Formula; Symmetry; System; experiment; Functional; Remark; Volume [Å³ per atom]
tetragonal Ti2LaLiO6; I-42m; at a pressure of 9 GPa; -; DFT-r2SCAN; -; 10.8
monoclinic CuNiCo; C2; (010)-plane biaxial strain: -3%; -; MACE-MPA-0 (machine-learned potential); -; 10.9
Hf2WTaO8; Cmmm; -1% biaxial strain in the (001) plane; -; SevenNet-l3i5 (machine-learned potential); -; 12.5
tetragonal TiOF2 (titanium oxydifluoride); P4/mmm; at a pressure of 3 GPa; -; MACE-MPA-0 (machine-learned potential); -; 14.2
trigonal AlBN2; P3m1; -; -; rev-vdW-DF2; -; 7.9
hexagonal Mo3MnP4; P-6m2; at a pressure of 7.5 GPa; -; MACE-MPA-0 (machine-learned potential); -; 13.3
monoclinic AsPN2Cl4; Cm; -; -; PET-OMat-S+D3(BJ) (machine-learned potential); -; 23.6
beta-brass (ZnCu); -; -; volume = 12.77 Å³/atom (diffraction); DFT-PBE; -; 13.0
rhombohedral MnFe3Ag3O8; R-3m; -; -; PBE+U; -; 12.4
TiW; P21/m; +1% biaxial strain in the (001) plane; -; DFT-r2SCAN; -; 16.2
rhombohedral NiCoLa2; R3m; at a pressure of 4 GPa; -; CHGNet 0.3.0 (machine-learned potential); doubtful: it relaxed to a cell whose proportions differ from the given one's by over 8%; 22.7
gallium(III) antimonide-I; -; -; -; WC; -; 29.2
cubic AuCl (gold monochloride); Fm-3m; -; -; MS2; -; 21.2
trigonal SiC (carborundum); P3m1; -; SiC (51-layer polytype, R3m): volume = 10.34 Å³/atom (diffraction); DFT-PBE; -; 11.1
rhombohedral BiNa2SbO6; R3; (0001)-plane biaxial strain: -1%; -; DFT-r2SCAN; -; 13.4
rhombohedral CoFeS2; R-3m; -; -; DFT-PBEsol; -; 12.9
tetragonal TiCa2GeN4; I-4; (001)-plane biaxial strain: -3%; -; DFT-PBE; -; 14.5
orthorhombic Zn2PbSeTe2; Imm2; -; -; PET-OMAD-S (machine-learned potential); -; 31.1
rhombohedral Li2SbNbO6; R-3; uniaxial strain ∥ [11-20]: -1%; -; PET-OMat-S (machine-learned potential); -; 10.8
hexagonal MoSSe; P-6m2; -; -; optB88-vdW; -; 19.7
InCu7O4; R-3m; at 8 GPa; -; DFT-PBE; -; 12.7
Ca2ScNbO6; I4/m; -; -; CHGNet 0.3.0+D3(BJ) (machine-learned potential); -; 12.5
rhombohedral AlGa2InSb4; R3m; (0001)-plane biaxial strain: +1.5%; -; DFT-PBEsol; -; 30.9
hexagonal Ti2Zr; P6/mmm; -; -; EAM (force field); -; 19.5